Relaxed structures from a DFT study of interstitial Zn in SnO (P4/nmm)

They can include metastable forms and reference structures, such as a clean host or a free molecule. Learned potentials proposed many of the starting structures, and made any amorphous part.

A periodic cell (O24Sn24Zn, charge +2), relaxed in r2SCAN+rVV10 with forces of up to 0.10 eV/Å left:
49
Lattice="7.5891 -3.7946 4.7668 3.7946 7.5891 -4.7668 -3.7946 7.5891 4.7668" pbc="T T T"
Sn 2.848 2.783 -1.199
Sn 2.858 6.596 -1.156
Sn 2.847 10.45 -1.137
Sn 6.606 6.728 -0.868
O 0.843 2.836 -0.134
O 4.886 2.787 -0.121
O 2.863 8.516 -0.065
O 8.541 2.842 0.022
O 2.878 4.606 -0.03
O 6.675 4.805 -0.033
O 1.021 6.576 0.022
O 0.989 10.447 0.028
O 2.785 0.97 0.082
O 4.713 6.588 0.094
O 4.669 10.474 0.132
O 6.57 8.563 0.371
Sn 0.59 0.97 0.95
Sn 5.128 0.947 0.98
Sn 4.734 4.634 1.139
Sn 0.981 4.681 1.134
Sn 8.524 4.734 1.146
Sn 0.933 12.381 1.103
Sn 1.018 8.514 1.164
Sn 4.597 8.519 1.297
Zn 2.867 1.017 2.127
Sn 6.538 -0.815 3.543
Sn 2.927 6.527 3.507
Sn 6.545 10.376 3.501
Sn 2.943 10.489 3.493
Sn 6.68 6.563 3.623
Sn -0.96 6.715 3.592
Sn 6.671 2.832 3.67
Sn 2.784 2.809 3.944
O 6.464 -2.79 4.545
O 3.025 8.492 4.593
O -0.963 4.872 4.736
O 4.773 6.537 4.743
O -2.986 6.692 4.656
O 1.038 6.704 4.676
O 6.636 8.492 4.701
O 4.716 -0.837 4.849
O 6.646 0.987 4.83
O 4.723 2.838 4.833
O 2.806 4.699 4.796
O 6.702 4.688 4.837
Sn 0.885 4.858 5.934
Sn 4.825 8.496 5.876
Sn 4.782 4.753 5.969
Sn 4.816 0.984 6.081

A periodic cell (O24Sn24Zn), relaxed in r2SCAN+rVV10 with forces of up to 0.11 eV/Å left:
49
Lattice="7.5891 -3.7946 4.7668 3.7946 7.5891 -4.7668 -3.7946 7.5891 4.7668" pbc="T T T"
Sn 2.859 2.82 -1.198
Sn 6.569 6.226 -1.163
Sn 2.912 6.556 -1.146
Sn 2.891 10.479 -1.136
O 0.809 2.938 -0.171
O 2.661 1.008 -0.081
O 2.946 8.481 -0.088
O 0.814 14.248 -0.058
O 4.807 2.763 -0.044
O 2.865 4.641 0.031
O 1.004 6.597 -0.039
O 8.425 6.648 -0.042
O 1.046 10.41 0.009
O 4.805 6.505 0.086
O 6.699 4.579 0.235
O 6.575 8.711 0.157
O 4.649 10.544 0.171
Sn 0.703 1.034 0.919
Sn 0.894 4.724 1.102
Sn 1.064 8.508 1.147
Sn 0.925 12.35 1.135
Sn 5.106 0.992 1.189
Sn 8.619 4.738 1.173
Sn 4.747 8.5 1.2
Sn 4.702 4.616 1.253
Zn 2.829 0.884 2.37
Sn 6.499 -0.833 3.488
Sn 6.597 10.381 3.505
Sn 6.625 2.893 3.615
Sn 6.702 6.535 3.596
Sn 2.869 6.595 3.593
Sn -0.965 6.732 3.616
Sn 2.926 10.431 3.599
Sn 2.746 3.02 3.821
O 6.545 -2.778 4.512
O 6.533 1.014 4.71
O 4.794 6.543 4.723
O 6.666 8.438 4.65
O 3.02 8.512 4.654
O 4.717 2.965 4.765
O -0.968 4.886 4.791
O 0.971 6.785 4.783
O 4.86 10.41 4.801
O 6.735 4.722 4.867
O 2.784 4.819 4.915
Sn 4.673 0.972 5.911
Sn 4.867 8.485 5.873
Sn 4.791 4.777 5.989
Sn 0.862 4.888 6.018
